First-principles data

Task: estimate the GGA-PBEsol result for tetragonal Al2S2Te in I4_1md.
Answer: transverse acoustic velocity v_T in polycrystalline form 2.474 km/s and Debye temperature from elastic wave velocities 279.0 K

Q: What does HISS give for TaCoMo in Imma (1 + 1 superlattice)?
A: The calculated energy gap is 0.00 eV.

Task: estimate the r²SCAN result for L12 Pt3Ga.
Answer: formation energy -0.46 eV atom⁻¹
Measurements on it find a formation enthalpy of -165 kJ/mol, or -0.428 eV/atom (powder, direct synthesis calorimetry at 1373 K).

Task: estimate the GGA-PBEsol result for orthorhombic Mg5Y in Cmmm.
Answer: V/N 24.0 Å^3/atom

Q: What does EAM (force field) give for orthorhombic Au4TiCu in Amm2 (SL with (m, n) = (1, 1))?
A: The bulk modulus K is 145 GPa.

Q: What does GGA-PBEsol give for trigonal KNaCu2TeSe in P-3m1 (SL with (m, n) = (2, 2))?
A: The bulk modulus K is 38 GPa.

Task: estimate the sX-LDA result for a sheet of SnAt2 (two layers, parallel, At over Sn).
Answer: E_vac − E_CBM 4.19 eV

Task: estimate the GGA-PBEsol result for trigonal PdNi2 in P-3m1.
Answer: lattice constant a 2.598 Å, c-axis length 6.158 Å, calculated density 10.33 g/cm^3, average distance from each atom to its closest neighbor 2.475 Å and mean Pd–neighbor distance (12 nearest neighbors) 2.603 Å